ZrSiO (P4/nmm) | DFT-PBEsol | cell volume per atom: 13.0 A^3/atom
tin(IV) bromide (I4/mmm) | MACE-MPA-0+D3(BJ) (machine-learned potential) | cell volume per atom: 31.6 A^3/atom; vs measured: SnBr4 (P21/c): volume 38.96 Å³/atom (diffraction)
Hf2Ge (I4/mcm), +2.4% biaxial strain in the (001) plane | PET-OMAD-S (machine-learned potential) | cell volume per atom: 19.4 A^3/atom
Na (Im-3m), -0.5% biaxial strain in the (110) plane | EAM (force field) | cell volume per atom: 39.2 A^3/atom; vs measured: unstrained Na (Im-3m): volume 39.49 Å³/atom (293 K, diffraction)